DFT results

| crystal | space group | system | method | result | observed |
|---|---|---|---|---|---|
| α-plumbous fluoride | - | - | PBE0 | calculated electronic band gap 6.39 eV | PbF2 (phase not stated): band gap 5.8 eV (300 K) |
| Sc₃Pt₄Al₄ | Immm | - | PBE | ρ 8.70 g cm⁻³; formation energy with respect to competing phases 77 meV atom⁻¹; atomisation energy per atom 5.43 eV per atom; DOS at EF 0.65 per eV per atom | - |
| LiNO3 | R-3c | - | PBEsol, at 300 K with vibrations | PBEsol volume at room temperature including vibrational effects 10.01 A^3/atom | - |
| La3CO2I3 | C2/m | - | r²SCAN+rVV10 | average volume per atom 27.1 A^3/atom | - |
| Ba₃GaO₃(BO₃) | P-3 | spin polarization neglected | r²SCAN+U | average volume per atom 18.2 A^3/atom | - |
| Hf₁₁Ge₅O₃₂ | P-4 | - | HSE06 | calculated band gap with SOC 6.06 eV; ρ 9.17 g cm⁻³; formation energy with respect to competing phases 19 meV atom⁻¹ | - |
| barium digermanide (BaGe₂) | C2 | - | a learned potential, which relaxed it where DFT didn't | volume V from ML-potential-only geometry optimization 29.88 A^3/atom; formation energy of the structure optimised solely with a machine-learnt potential -0.472 eV per atom; MLIP hull distance at the MLIP-optimized geometry 111 meV atom⁻¹ | - |
| MgMnGa | Imma | - | r²SCAN | formation energy per atom -0.18 eV per atom | - |
| rock-salt stannous sulfide | - | - | HSEsol | ρ 5.33 g cm⁻³ | SnS (herzenbergite, Pnma): density 5.2 g/cm³ (from X-ray cell) |
| (H₂SO₄)₂(N₃S₄)(HSO₄) | P1 | - | r²SCAN+D4 | net spin moment 0.00 μ_B/atom | - |
| zinc(II) sulfate (ZnSO₄) | P3₁21 | - | PBE | average volume per atom 14.1 A^3/atom | ZnSO4 (Pnma): volume 11.48 Å³/atom (diffraction) |
| CsTlSe2 | I4/mcm | - | r²SCAN+rVV10 | calculated electronic band gap 1.30 eV | - |